DFT results

rhombohedral potassium cadmium phosphide KCd4P3 (R-3m), -3% equibiaxial strain in (0001)
functional: HSEsol
calculated lowest direct bandgap: 0.721 eV

hexagonal CoCu intermetallic (P-6m2), +1.6% axial strain in the [11-20] direction
functional: PET-OMat-S (machine-learned potential)
strain energy: 1.541 meV atom⁻¹
uniaxial stress (tension positive): 2.631 GPa

Sc2InAl2N5 (R-3m)
functional: MACE-MPA-0 (machine-learned potential)
lowest Γ-point phonon frequency excluding acoustic modes (imaginary reported as negative): 97.11 cm-1

orthorhombic CMoNTi3 (Imm2), -1.5% axial strain in the [010] direction
functional: PBEsol
cell volume per atom: 12 Å³ per atom

ω-tungsten diboride, (10-10) in-plane biaxial strain of -2.4%, no out-of-plane cell relaxation
functional: PET-OMat-S (machine-learned potential)
strain energy: 30.20 meV atom⁻¹
mean in-plane stress σ∥ (positive = tensile): -23.06 GPa

orthorhombic As6BiNi8Sb (Fmm2), +3% axial strain in the [001] direction
functional: SevenNet-l3i5 (machine-learned potential)
strain energy: 2.849 meV atom⁻¹
uniaxial stress (tension positive): 1.928 GPa

orthorhombic InSbSe4 (Cmmm)
functional: PBEsol
E_form: 0.0 eV per atom

Si (C2/m), at 10 GPa
functional: PET-MAD-S 1.6 (machine-learned potential)
remark: doubtful
H − H(Pm-3m): 1.23 meV atom⁻¹

tetragonal potassium gold gallium iodide K2AuGaI6 (P4/mmm)
functional: PBE
theoretical density: 4.666 g/cm^3
mean NN distance: 3.097 Å
lattice parameter along the a axis: 5.824 Å
lattice constant c: 11.61 Å
avg. NN distance at the Ga site (6 neighbors): 2.867 Å

rhombohedral indium gallium nitride InGa4N5 (R3m)
functional: PBE
lowest Γ-point phonon frequency excluding acoustic modes (imaginary reported as negative): 66.15 cm-1

orthorhombic GeO4Si (Cmmm), +2.4% axial strain in the [001] direction
functional: rigid-ion Morse (force field)
cell volume per atom: 9 Å³ per atom

tetragonal tin magnesium oxide Sn5MgO6 (P4mm), -0.8% equibiaxial strain in (001)
functional: r²SCAN+D3(BJ)
out-of-plane strain ε⊥ for the (001) orientation: 0.729 %

Na9Ga4 (Cmcm), +1% biaxial strain in the (001) plane
functional: r2SCAN
cell volume per atom: 26 Å³ per atom

hexagonal As4IKO6 (P6/mmm), +1.5% equibiaxial strain in (0001)
functional: PBE
out-of-plane strain ε⊥ for the (0001) orientation: -0.940 %

trigonal SSe3W2 (P3m1)
functional: rev-vdW-DF2
directionally averaged hole effective mass (harmonic mean): 0.851 mₑ

orthorhombic AsGaIn3PSb2 (Pmm2), -3% strain along [001], no Poisson relaxation
functional: PBEsol
strain energy: 6.572 meV atom⁻¹
uniaxial stress (tension positive): -2.386 GPa

orthorhombic lead bismuth tantalum oxide Pb2BiTaO6 (Pmm2)
functional: PBE
remark: doubtful
directionally averaged hole effective mass (harmonic mean): 1.300 mₑ

hexagonal CaMg14Nb intermetallic (P-6m2), (0001) in-plane biaxial strain of +1.6%, no out-of-plane cell relaxation
functional: PBEsol
average DOS within approximately ±0.4 eV of the Fermi level: 0.620 states/eV per atom
strain energy: 3.513 meV atom⁻¹
mean in-plane stress σ∥ (positive = tensile): 1.487 GPa

monoclinic yttrium scandium indium nitride YSc3InN5 (Cm)
functional: PBE
electron effective mass m*: 0.39 mₑ

tetragonal strontium titanate (P4mm)
functional: GW (G₀W₀@PBE)
calculated lowest direct bandgap: 3.786 eV
measured: SrTiO3 (cubic perovskite, Pm-3m): smallest direct gap 3.77 eV (single crystal, 300 K, spectroscopic ellipsometry)

CoNi3W8 (Pm-3m)
functional: PBE
average DOS within approximately ±0.4 eV of the Fermi level: 1.183 states/eV per atom
electron spin polarization in an energy window around EF: -11.50 %
maximum spin magnetic moment on a single atom: 1.089 μB

Ga6AlInP8 (Pm), +0.8% uniaxial strain along [010]
functional: PBE
cell volume per atom: 22 Å³ per atom

Ti2Si3C5 (R3m)
functional: PBE
directionally averaged hole effective mass (harmonic mean): 0.747 mₑ

hexagonal gadolinium gold boride GdAu4B (P6/mmm)
functional: PBE+U
E_form: -0.2 eV per atom

rhombohedral Cd5S3Se2 (R3m), +3% equibiaxial strain in (0001)
functional: PET-MAD-S 1.6 (machine-learned potential)
strain energy: 13.28 meV atom⁻¹
mean in-plane stress σ∥ (positive = tensile): 2.621 GPa

3C-silicon carbide, +1% equibiaxial strain in (001)
functional: GW (G₀W₀@LDA)
calculated energy band gap: 2.1 eV
measured: unstrained SiC (3C, F-43m): band gap 2.3 eV (indirect)

γ-TiCu (P4/nmm)
functional: LDA
remark: without LO-TO splitting
ω_max(Γ): 318 cm-1

orthorhombic BST50 (Amm2)
functional: PBEsol
remark: doubtful
directionally averaged hole effective mass (harmonic mean): 1.194 mₑ

O1-NiO2 (P-3m1), -1% biaxial strain in the (0001) plane
functional: PBE+D3(BJ)
lowest Γ-point phonon frequency excluding acoustic modes (imaginary reported as negative): 487.1 cm-1

rhombohedral palladium lead silicide Pd5PbSi (R3m)
functional: SevenNet-l3i5 (machine-learned potential)
lowest Γ-point phonon frequency excluding acoustic modes (imaginary reported as negative): 59.50 cm-1

orthorhombic GeSe2Sn (Pmn21)
functional: HSE06
calculated energy band gap: 0.8 eV

tetragonal O4PbSi (I-4m2), at the lattice parameters of GeSiO4
functional: PBEsol
mean NN distance: 1.732 Å
avg. NN distance at the Pb site (6 neighbors): 1.979 Å